{"formula": "antiperovskite Fe3RhN", "case": "under biaxial strain of +1% in the (001) plane", "xc": "LDA (VWN)", "magnetic moment [μB/atom]": 1.65, "measured": "unstrained Fe3RhN (Pm-3m): net moment = 1.66 μB/atom (from the saturation magnetisation)"}
{"formula": "RuCoSnAl", "sg": "P4mm", "case": "on the lattice of RuCoGaAl", "xc": "TPSS", "magnetic moment [μB/atom]": 0.09}
{"formula": "NiCO3", "sg": "R-3c", "case": "+1% biaxial strain in the (0001) plane", "xc": "r2SCAN", "magnetic moment [μB/atom]": 0.00}
{"formula": "CrFeP", "sg": "No. 62", "xc": "PBE", "magnetic moment [μB/atom]": 0.00}
{"formula": "RuPd2Co3Si3", "sg": "No. 38", "case": "strained +2.25% in shear between [001] and [100]", "xc": "r2SCAN", "magnetic moment [μB/atom]": 0.42}
{"formula": "CaCu5-type lanthanum pentanickel", "xc": "vdW-DF-C09", "remark": "doubtful: the smearing may have much effect on the result", "magnetic moment [μB/atom]": 0.12}
{"formula": "AgCrMn3O8", "sg": "No. 12", "xc": "HSE06", "magnetic moment [μB/atom]": 0.00}
{"formula": "Cr3GeN", "sg": "No. 166", "case": "lattice parameters set to Cr3SnN values", "xc": "PBE", "magnetic moment [μB/atom]": 0.00}
{"formula": "Fe4Co3Ni", "sg": "No. 25", "case": "under biaxial strain of +2% in the (010) plane", "xc": "PBEsol", "magnetic moment [μB/atom]": 1.92}
{"formula": "CdCuO2", "sg": "No. 156", "case": "+0.8% uniaxial strain parallel to [0001]", "xc": "PBEsol", "remark": "doubtful", "magnetic moment [μB/atom]": 0.16}
{"formula": "MnFe2Si", "sg": "R-3m", "case": "-2% biaxial strain in the (11-20) plane", "xc": "PBE", "remark": "doubtful", "magnetic moment [μB/atom]": 0.00, "measured": "unstrained MnFe2Si (Fm-3m): saturation moment per atom = 0.55 μB (polycrystal, 3 K, vibrating sample magnetometry)"}
{"formula": "CaAlMn2Bi4", "sg": "No. 25", "xc": "r2SCAN", "magnetic moment [μB/atom]": 0.00}
{"formula": "BaSr2Ru3O9", "sg": "No. 65", "case": "under biaxial strain of -4.5% in the (100) plane", "xc": "PBE", "remark": "doubtful", "magnetic moment [μB/atom]": 0.22}
{"formula": "Rb3FeSi2O7", "sg": "No. 15", "xc": "r2SCAN", "magnetic moment [μB/atom]": 0.00}
{"formula": "Na2MnCl4", "sg": "No. 55", "case": "+3% uniaxial strain parallel to [001]", "xc": "HSE06", "magnetic moment [μB/atom]": 0.71}
{"formula": "dinickel germanide (Ni2Ge)", "sg": "No. 194", "case": "lattice parameters set to Pd2Ge values", "xc": "LDA", "magnetic moment [μB/atom]": 0.00}
{"formula": "AgSbVO4", "sg": "No. 95", "xc": "r2SCAN", "magnetic moment [μB/atom]": 0.00}
{"formula": "WVO4", "sg": "No. 65", "xc": "vdW-DF2", "magnetic moment [μB/atom]": 0.38}
{"formula": "Co5Ge2Si3", "sg": "No. 123", "xc": "r2SCAN", "magnetic moment [μB/atom]": 0.39}
{"formula": "Fe3Co4Ni2Si3", "sg": "No. 164", "xc": "optB88-vdW", "magnetic moment [μB/atom]": 1.08}
{"formula": "Li2CdMn3O8", "sg": "No. 166", "xc": "PBE+U", "magnetic moment [μB/atom]": 0.64}
{"formula": "ZrWNi", "sg": "No. 74", "case": "antiferromagnetic order between adjacent (001) planes", "xc": "PBE", "magnetic moment [μB/atom]": 0.00}
{"formula": "Mo2CoAl", "sg": "No. 216", "case": "lattice parameters set to Cr2CoAl values", "xc": "PBE", "magnetic moment [μB/atom]": 0.00}
{"formula": "TiCoMoAl", "sg": "No. 216", "case": "lattice parameters set to TiWMoAl values", "xc": "PBE", "magnetic moment [μB/atom]": 0.80}